DFT results

Sr₅O₄ (space group I4/m, no. 87) was studied in hybrid DFT (HSE06), where its theoretical band gap equals 0.56 eV.

Within DFT (r2SCAN), KNaPrNbO₅ (space group P4/nmm, no. 129) (remark: 4f levels left out) is found to have a theoretical band gap of 3.78 eV.

ZnAlBS4 (space group I-4) was studied in DD-RSH-CAM with spin-orbit coupling, where its theoretical band gap equals 4.64 eV.

AlN was studied in an optimally tuned hybrid, where its theoretical band gap equals 6.48 eV. When it is measured, the band gap is 6.2 eV (wurtzite, 300 K, direct).

layered α-LiAlO₂ was studied in hybrid DFT (HSE06), where its theoretical band gap equals 8.45 eV.

NaCuHfSe₃ (space group Pnma, no. 62) was studied in hybrid DFT (HSE06), where its theoretical band gap equals 1.10 eV. Measurements on NaCuHfSe3 (P21/m) find a band gap of 1.3 eV (powder, diffuse reflectance).

Rb₂AgNbTe₄ (space group Fddd, no. 70) was studied in HSE06 with spin-orbit coupling, where its theoretical band gap equals 1.74 eV.

Within r2SCANh, Sr₇RhRu₈F₄₈ (space group P1, no. 1) is found to have a theoretical band gap of 1.73 eV.

Within HSE06+D3, Ge3Se2S (space group Pnma) is found to have a theoretical band gap of 1.53 eV.

Within HSEsol, K₁₆Bi₇InCl₄₀ (space group Cm, no. 8) is found to have a theoretical band gap of 4.26 eV.

wurtzite InAs (space group P63mc) was studied in HSE06 with spin-orbit coupling, where its theoretical band gap equals 0.35 eV. Experimentally, InAs (wurtzite, P63mc) has a band gap of 0.48 eV (nanostructure, 10 K, polarized photocurrent spectroscopy).

Ca3Ga2Si3O12 (space group Ia-3d) was studied in hybrid DFT (HSE06), where its theoretical band gap equals 6.42 eV.